tetragonal TeO2Br2 [P4/mmm, No. 123] | r2SCAN+D3(BJ) | reflectance R at λ = 589 nm 10.52 % | refractive index at 589 nm 1.788 | imaginary part of the refractive index at 589 nm 0.469 | refractive index at 193 nm 1.846 | imaginary part of the refractive index at 193 nm 0.657
monoclinic Ti2Ta2Cr2C3 [C2/m, No. 12] | MACE-MPA-0 (machine-learned potential) | K_0 189 GPa
rhombohedral Sr2Cu2Al [R-3m, No. 166], (0001) biaxial strain, ε = -1.2% | HSE06 | theoretical VBM–CBM gap 0.00 eV
orthorhombic Mn5Co [Amm2, No. 38] | r2SCAN | unit-cell edge length a 3.931 Å | lattice parameter b 2.449 Å | lattice parameter c 12.84 Å | volumetric mass density 8.966 g/cm^3 | average nearest-neighbor distance ⟨d_NN⟩ 2.416 Å
monoclinic CsBiH [C2/m, No. 12] | TASK | theoretical VBM–CBM gap 1.26 eV
Pb2SnHg2Se5 [I4mm] | r2SCAN | formation energy from the elements -0.38 eV per atom
tetragonal La2RhIn8 [P4/mmm, No. 123] | SevenNet-l3i5 (machine-learned potential) | V/N 25.7 Å^3/atom; vs experiment: volume = 24.77 Å³/atom (293 K, diffraction)
Ga4BPAs4 [Imm2], -1% biaxial strain in the (100) plane | vdW-DF3-opt2 | V/N 20.3 Å^3/atom
tetragonal Y2BiO2 [I4/mmm, No. 139], under uniaxial strain of +1.2% in the [100] direction | OFR2 | N(E) within ~0.2 eV of E_F 0.128 states/eV per atom
monoclinic Zn4SeTe2S [Cm, No. 8] | r2SCAN | harmonic mean of the directional hole effective masses 0.327 m_0
PtCo4Ni [P3m1] | MACE-MPA-0 (machine-learned potential) | lowest optical phonon frequency at Γ (imaginary shown as negative) 60.28 1/cm
monoclinic Cr2TiTe2Se2 [Cm, No. 8], -1.5% strain along [100], no Poisson relaxation | PBEsol | magnetic moment 0.91 μ_B/atom
tetragonal ScNbBi [I4/mmm, No. 139] | optPBE-vdW | formation energy from the elements -0.31 eV per atom
rhombohedral IrCoNi2Si8 [R-3m, No. 166], at 6 GPa | HSE06 | N(E) within ~0.4 eV of E_F 0.144 states/eV per atom
Si2HCl5 [P21/c], +1.2% uniaxial strain along [001] | SevenNet-0+D3(BJ) (machine-learned potential) | V/N 26.6 Å^3/atom
Cs3CrO8 [I-42m] | revTPSS | V/N 18.4 Å^3/atom
tetragonal Ta2WGe2 [P4/mbm, No. 127], (001) biaxial strain, ε = +1.5% | LDA (VWN) | theoretical VBM–CBM gap 0.00 eV
tetragonal Fe4TiSi3 [P4/mmm, No. 123] | HSE06 | theoretical VBM–CBM gap 1.10 eV
orthorhombic V4Nb2MoWSe16 [Amm2, No. 38] | rVV10 | magnetic moment 0.16 μ_B/atom
orthorhombic CsNbS3 [Amm2, No. 38] | PBEsol | V/N 27.5 Å^3/atom
monoclinic FePO4 [C2, No. 5] | PBEsol | unit-cell edge length a 7.325 Å | lattice parameter b 7.682 Å | lattice parameter c 5.181 Å | volumetric mass density 2.425 g/cm^3 | average nearest-neighbor distance ⟨d_NN⟩ 1.593 Å | β (conventional cell) 134.9 deg; vs experiment: FePO4 (α, P3121): density = 3.05 g/cm³
orthorhombic Ag2AlSbSe4 [Cmme, No. 67] | PBEsol | theoretical VBM–CBM gap 0.00 eV
MoPt2-type VPt2 [Immm] | WC | theoretical VBM–CBM gap 0.00 eV
tetragonal LaNbO4 [I41/amd, No. 141] | MACE-MPA-0 (machine-learned potential) | G_VRH 31.26 GPa | VRH Young's modulus 85.06 GPa | C11 166.4 GPa | C12 48.09 GPa | C13 69.47 GPa | C33 223.1 GPa